Computed values

compound & space group & case & theory & remark & result & measured \\
\hline
Mn2Hg2S3Se & R3m & - & MACE-MPA-0 (machine-learned potential) & not the ground state & elastic stiffness coefficient c44 9.53 GPa; Voigt-Reuss-Hill Poisson ratio ν_VRH 0.377; polycrystalline longitudinal sound velocity 3.243 km/s; transverse elastic wave velocity in the polycrystal 1.442 km/s; Debye temperature (elastic) 164.4 K & - \\
ordered WS1.5Te0.5 & Pmc21 & - & PBE+D3(BJ) & - & incompressibility 59 GPa & - \\
CuPt-ordered InP0.5As0.5 & R3m & under uniaxial strain of -0.5% in the [0001] direction & PET-OMAD-S (machine-learned potential) & - & cell volume per atom 26.7 A^3/atom & - \\
gamma-titanium monoaluminide & P4/mmm & - & SCAN & - & cell volume per atom 16.0 A^3/atom & - \\
B20 RuGe & - & +2% equibiaxial strain in (111) & PBE & - & lattice constant a 4.935 Å; density 9.603 g/cm^3; mean nearest-neighbour (NN) spacing 2.480 Å; smallest first-neighbour distance of ruthenium 2.450 Å; longest Ru bond length in the first coordination shell 3.054 Å; εzz (z normal to the (111) plane) -1.138 % & unstrained RuGe (cubic, P213): a = 4.85 Å \\
HgInO2 & P4mm & - & PBE+D3 & doubtful & average electron speed at the Fermi level 4.499 10⁵ m/s & - \\
Ni3Fe & I4/mmm & - & EAM (force field) & - & cell volume per atom 10.5 A^3/atom & Ni3Fe (Pm-3m): volume 11.14 Å³/atom (diffraction) \\
4H-germanium & - & relaxed from P63/mmc & GFN1-xTB (tight binding) & - & arithmetic mean of the Voigt and Reuss shear moduli 30.20 GPa; E_Hill 79.16 GPa; elastic stiffness coefficient c11 112.0 GPa; elastic stiffness coefficient c12 55.04 GPa; elastic stiffness coefficient c13 42.81 GPa; elastic stiffness coefficient c33 121.8 GPa & Ge (Fd-3m): shear modulus 52 GPa (300 K, sqrt(C44(C11-C12)/2) from single-crystal constants), Young's modulus 128 GPa \\